MACE-MPA-0 (machine-learned potential) gives an O atom occupying a N lattice site in tetragonal Li<sub>4</sub>NF in I4<sub>1</sub>/a (1 in every 8 substituted) a substitution energy E<sub>sub</sub> of -3.32 eV.

DFT-PBEsol predicts that monoclinic Y<sub>2</sub>TaNbO<sub>8</sub> in P2 has a directionally averaged hole effective mass (harmonic mean) of 1.764 mₑ and a ΔE<sub>mix</sub> vs. P2/c YNbO<sub>4</sub> and P2/c YTaO<sub>4</sub> of 0.171 meV per atom.

DFT-PBE gives Fe2CoPd in P4/mmm a bulk modulus K of 168 GPa.

PET-OMat-S (machine-learned potential) predicts that MgZnO2 in R-3m has a volume of 9.9 Å³/atom.

DFT-PBEsol predicts that HfZrTi2O8 in Imm2 has a directionally averaged hole effective mass (harmonic mean) of 2.148 mₑ, a maximum phonon frequency at Γ (simulation cell) of 795.9 cm-1 and a ΔE<sub>mix</sub> vs. I41md HfTiO<sub>4</sub> and I41md ZrTiO<sub>4</sub> of 0.418 meV per atom.

PBE+D3(BJ) gives ZrMo3Se3Te5 in Pm an average interlayer spacing of 12.96 Å.

DFT-PBE predicts that a sheet of ordered MoSe0.5S0.5Te has an electron effective mass of 0.70 mₑ.

DFT (LDA) gives the (11-20) surface of rhombohedral NaInF<sub>4</sub> in R-3m (slab thickness = 7.8 Å) (remark: doubtful: it includes the strain energy of another functional's geometry) a surface energy per unit area of 0.47 J/m2.

rev-vdW-DF2 gives a sheet of monoclinic NbWSe<sub>4</sub> in C2/m (number of layers: 1) an electronic density of states near the Fermi level (within about 0.2 eV) of 0.594 states/eV per atom.

DFT-r2SCAN predicts that a neutral Si antisite on the Pd site in tetragonal GdRuPdSi<sub>2</sub> in I-4m2 (25-atom host supercell) has an electronic density of states near the Fermi level (within about 0.4 eV) of 0.462 states/eV per atom, a spin polarisation near the Fermi level of -1.49 %, a net spin magnetisation per cell of 36.05 μ_B and a maximum spin magnetic moment on a single atom of 7.081 μ_B.

WC predicts that a neutral native O interstitial in monoclinic HfTi<sub>2</sub>VO<sub>8</sub> in P2/m (supercell size: 24 atoms, reference: pure elements) (remark: doubtful: it includes the strain energy of another functional's geometry) has a formation enthalpy of 1.28 eV.

PET-OMat-S (machine-learned potential) gives monoclinic TiW<sub>2</sub> in C2/m an E<sub>form</sub> of -0.06 eV atom⁻¹.

DFT-PBEsol predicts that PtPd2Bi3 in R-3c has a bulk modulus K of 112 GPa.

PET-OMAD-S (machine-learned potential) predicts that cubic Rb<sub>2</sub>SnI<sub>6</sub> in Fm-3m has a volume of 41.7 Å³/atom. Measurements on it find a volume of 43.36 Å³/atom (diffraction).

SCAN gives neutral interstitial Cu in orthorhombic Si<sub>4</sub>C<sub>3</sub>Ge in Amm2 (32-atom host supercell) an electronic density of states near the Fermi level (within about 0.4 eV) of 0.134 states/eV per atom.

SCAN predicts that trigonal Mg<sub>6</sub>S<sub>3</sub>Te<sub>2</sub>Se in P31m has a theoretical VBM–CBM gap of 2.49 eV.

MACE-MPA-0+D3(BJ) (machine-learned potential) predicts that a sheet of monoclinic WSSe in Cm (number of layers: 1) has a cleaving energy of 0.53 J/m2.

DFT-PBEsol gives the (010) surface of ZrP2 in Pnma (3.5 Å film) a surface energy per unit area of 1.32 J/m2.

HSE06+D3(BJ) predicts that the (11-20) surface of CuPt-ordered InGaSb2 in R3m (6.7 Å film) has an ionization potential (IP) of 4.92 eV.

DFT-PBEsol predicts that a (10-10) film of AuCdSn<sub>2</sub> (approximately 12 Å thick, indexed in the ordered unit cell, with Ge on the outermost Sn sites) (remark: doubtful) has an electronic density of states near the Fermi level (within about 0.2 eV) of 0.374 states/eV per atom.

DFT-PBEsol gives rhombohedral Ba<sub>2</sub>N in R-3m a length of lattice vector a of 3.941 Å, a lattice constant c of 22.48 Å, a calculated density of 4.758 g/cc, an average nearest-neighbor distance ⟨d<sub>NN</sub>⟩ of 2.717 Å and a shortest nearest-neighbor distance of 2.717 Å. Experimentally, Ba2N (R-3m) has a = 4.029, c = 22.425 Å (293 K).

DFT (LDA) gives a sheet of trigonal MoSTe in P3m1 (number of layers: 1) (remark: doubtful) an ionization potential (IP) of 6.15 eV.

mBJ predicts that an Al atom occupying a Si lattice site in orthorhombic ordered Ge<sub>0.5</sub>Si<sub>0.5</sub>O<sub>2</sub> in Cmmm (1 in every 4 substituted) has a theoretical maximum gap around the Fermi energy of 4.402 eV and a theoretical energy gap between occupied and unoccupied states of 0.000 eV.

DFT-PBEsol predicts that a neutral Ti monovacancy in orthorhombic TiNbAl<sub>6</sub> in Cmmm (32-atom host supercell) has an avg. 1NN radial relaxation around the defect (+ outward, − inward) of -0.007 Å and a maximum displacement of a host atom from its unrelaxed position of 0.121 Å.